crystal & symmetry & case & method & result & expt. \\
\hline
β-Ga2O3 & - & - & r2SCAN, at 300 K with vibrations & volume 10.6 Å³/atom & volume = 10.44 Å³/atom (273 K, diffraction) \\
orthorhombic GeS & Pnma & - & HSEsol & volume 20.1 Å³/atom & volume = 20.48 Å³/atom (diffraction) \\
LiMgPO4 & Pnma & - & r2SCAN & formation energy per atom -2.77 eV/atom & - \\
Ti2InC & P63/mmc & - & revPBE & bulk modulus B0 121 GPa & bulk modulus = 148 GPa (211 MAX phase, hexagonal, powder, 300 K, high-pressure synchrotron XRD in DAC) \\
CsDyZnTe3 & Cmcm & - & optB88-vdW & formation energy per atom -1.15 eV/atom & - \\
LuFe2O4 & R-3m & - & PBE & volume 12.3 Å³/atom & volume = 12.34 Å³/atom (diffraction) \\
rock-salt NaCl & - & structure from r2SCAN relaxation & HSE06 & calculated lowest direct bandgap 6.56 eV & band gap = 8.9 eV \\
Cs2CuNbSe4 & Fddd & on the r2SCAN+rVV10 structure & mTASK & calculated lowest direct bandgap 2.60 eV & - \\
rock-salt MgS & Fm-3m & - & PBE+D3 & unit-cell edge length a 5.155 Å & a = 5.2 Å (298 K, X-ray powder diffraction) \\
Ti2AlN & P63/mmc & - & OFR2 & formation energy per atom -1.29 eV/atom & - \\
scheelite LiYF4 & - & - & revPBE & frequency of the highest optical mode at Γ with LO–TO splitting 528 cm-1 & - \\
Mn2ZnAs2 & P-3m1 & - & PBE+U & volume 20.4 Å³/atom & volume = 19.13 Å³/atom (diffraction) \\